Calculations on Zn substituting for B (site 2 of 5) in Al2B5N7 (space group R3m) (5% Zn) with DFT-HSE06 yield a theoretical widest band gap in the vicinity of the Fermi level of 2.956 eV, a theoretical electronic gap between occupied and empty levels of 0.000 eV, a total spin magnetic moment of the cell of 1 μ_B and a maximum local spin moment of 0.208 μ_B.
Calculations on NaRhSe2 (space group R-3m) with TASK yield a theoretical widest band gap in the vicinity of the Fermi level of 1.161 eV and a theoretical electronic gap between occupied and empty levels of 1.161 eV.
Calculations on Sb replacing Zn (site 1 of 3) in tetragonal CdHgZn<sub>6</sub>Se<sub>8</sub> (space group P-42m) (8.33% Sb) with DFT-r2SCAN yield a theoretical widest band gap in the vicinity of the Fermi level of 0.886 eV and a theoretical electronic gap between occupied and empty levels of 0.000 eV.
With DFT-HSE06, we obtain for In4PAs2Sb (space group P-4m2) a theoretical widest band gap in the vicinity of the Fermi level of 0.352 eV and a theoretical electronic gap between occupied and empty levels of 0.352 eV.
Calculations on Y replacing Sr in double perovskite Sr<sub>2</sub>AlTaO<sub>6</sub> (25% Y) with DFT-HSE06 yield a theoretical widest band gap in the vicinity of the Fermi level of 5.404 eV and a theoretical electronic gap between occupied and empty levels of 0.000 eV.
Calculations on Rh replacing Ge in rutile GeO<sub>2</sub> (1 in 16) with DFT-HSE06 (remark: doubtful) yield a theoretical widest band gap in the vicinity of the Fermi level of 1.862 eV. When undoped GeO2 (rutile, P42/mnm) is measured, the band gap is 4.68 eV.
With DFT (LDA), we obtain for a neutral Zr vacancy in a sheet of ZrSeTe (36-atom cell) a theoretical widest band gap in the vicinity of the Fermi level of 0.526 eV and a theoretical electronic gap between occupied and empty levels of 0.526 eV.
With DFT-HSE06, we obtain for Y replacing Nb in monoclinic wolframite ScNbO<sub>4</sub> (1 in 4) a theoretical widest band gap in the vicinity of the Fermi level of 3.907 eV, a theoretical electronic gap between occupied and empty levels of 0.232 eV, a total spin magnetic moment of the cell of 2 μ_B and a maximum local spin moment of 0.400 μ_B. When ScNbO4 (P2/c) is measured, the optical gap is 4.8 eV (from a fit with excitons, not a Tauc plot, at room temperature, by diffuse reflectance, on a powder).
Calculations on rhombohedral Ca<sub>4</sub>NiO<sub>6</sub> (space group R-3c) with DD-RSH-CAM yield a theoretical widest band gap in the vicinity of the Fermi level of 4.474 eV and a theoretical electronic gap between occupied and empty levels of 4.474 eV.
Calculations on a neutral N-site vacancy in tetragonal AcZn<sub>2</sub>PN<sub>4</sub> (space group I-42m) (32-atom cell) with DFT-HSE06 yield a theoretical widest band gap in the vicinity of the Fermi level of 1.876 eV and a theoretical electronic gap between occupied and empty levels of 0.000 eV.
Calculations on a neutral Mo-site vacancy in rhombohedral WMoSe<sub>4</sub> (space group R3m) (24-atom cell) with DFT-HSE06 yield a theoretical widest band gap in the vicinity of the Fermi level of 0.632 eV and a theoretical electronic gap between occupied and empty levels of 0.040 eV. As measured, Mo0.5W0.5Se2 (monolayer, P63/mmc) has an optical gap of 1.57 eV (monolayer, 300 K, photoluminescence).
Calculations on Ir replacing Si (site 3 of 4) in 8H-SiC (space group P6<sub>3</sub>mc) (4.17% Ir) with GFN1-xTB (tight binding) yield a theoretical widest band gap in the vicinity of the Fermi level of 0.895 eV and a theoretical electronic gap between occupied and empty levels of 0.000 eV. Measurements on undoped SiC (8H, P63mc) find a band gap of 2.86 eV (indirect, exciton gap).
With DFT-r2SCAN, we obtain for a neutral Ga-on-As antisite defect (next to 2 Al, 1 Ga and 1 In) in monoclinic InGaAlAs<sub>3</sub> (space group C2) (36-atom cell) (remark: doubtful: the moment doesn't fit the electron count, so bands are partly filled on this k-mesh) a theoretical widest band gap in the vicinity of the Fermi level of 0.254 eV and a theoretical electronic gap between occupied and empty levels of 0.000 eV.
Calculations on Ni replacing Cd in CdSiP<sub>2</sub> chalcopyrite (1 in 10) with DFT-PBEsol yield a theoretical widest band gap in the vicinity of the Fermi level of 0.750 eV and a theoretical electronic gap between occupied and empty levels of 0.054 eV. Experimentally, undoped CdSiP2 (I-42d) has a band gap of 2.2 eV.
Calculations on TiSiO4 (space group F-43m) with DFT-r2SCAN yield a theoretical widest band gap in the vicinity of the Fermi level of 4.572 eV and a theoretical electronic gap between occupied and empty levels of 4.572 eV.
Calculations on In substituting for Hg in Cd2HgS3 (space group P1) (1 in 6) with r²SCAN+D3(BJ) yield a theoretical widest band gap in the vicinity of the Fermi level of 0.908 eV and a theoretical electronic gap between occupied and empty levels of 0.000 eV.
With DFT-HSE06, we obtain for a neutral Zn-on-Cd antisite in Cd4ZnTe5 (space group I-4) (30-atom cell) a theoretical widest band gap in the vicinity of the Fermi level of 1.722 eV and a theoretical electronic gap between occupied and empty levels of 1.722 eV. Experimentally, Cd0.8Zn0.2Te (alloy, F-43m) has an optical gap of 1.57 eV (300 K, transmission cut-on energy, optical transmission).
Calculations on S replacing Cl (2-fold site) in tetragonal KMnCl<sub>3</sub> (space group I4/mcm) (1 in 24) with PBEsol0 yield a theoretical widest band gap in the vicinity of the Fermi level of 2.796 eV, a theoretical electronic gap between occupied and empty levels of 1.924 eV, a total spin magnetic moment of the cell of 1 μ_B and a maximum local spin moment of 4.539 μ_B.
Calculations on Sb replacing Cd (site 2 of 2) in tetragonal Cd<sub>3</sub>HgTe<sub>4</sub> (space group I-42m) (1 in 15) with DFT (LDA) yield a theoretical widest band gap in the vicinity of the Fermi level of 0.484 eV and a theoretical electronic gap between occupied and empty levels of 0.000 eV. Measurements on Cd0.75Hg0.25Te (alloy, F-43m) find an optical gap of 1.15 eV (film, electrodeposited as x = 0.72, annealed at 300 C with Hg loss, optical absorption).
With DFT-HSE06, we obtain for tetragonal Li<sub>2</sub>InGaS<sub>4</sub> (space group I-4) a theoretical widest band gap in the vicinity of the Fermi level of 3.689 eV and a theoretical electronic gap between occupied and empty levels of 3.689 eV.
With DFT-HSE06, we obtain for As replacing Se in hexagonal YSeF (space group P6<sub>3</sub>/mmc) (1 in 8) (remark: doubtful: the cells may be in different spin or electronic states, so their differences needn't come from the stated change) a theoretical widest band gap in the vicinity of the Fermi level of 1.432 eV.
Calculations on a neutral Ga-on-In antisite defect (site 1 of 2) in trigonal In<sub>2</sub>Ga<sub>6</sub>Se<sub>7</sub>S (space group P3m1) (48-atom cell) with HSE06+D3(BJ) yield a theoretical widest band gap in the vicinity of the Fermi level of 1.577 eV and a theoretical electronic gap between occupied and empty levels of 1.577 eV.
With DFT-PBEsol, we obtain for a neutral S-site vacancy in orthorhombic KCNS (32-atom cell) a theoretical widest band gap in the vicinity of the Fermi level of 4.007 eV and a theoretical electronic gap between occupied and empty levels of 4.007 eV.
Calculations on Ge replacing C in rhombohedral Sc<sub>2</sub>C<sub>3</sub>N<sub>6</sub> (space group R-3c) (1 in 12) with DFT-HSE06 yield a theoretical widest band gap in the vicinity of the Fermi level of 4.091 eV and a theoretical electronic gap between occupied and empty levels of 4.091 eV.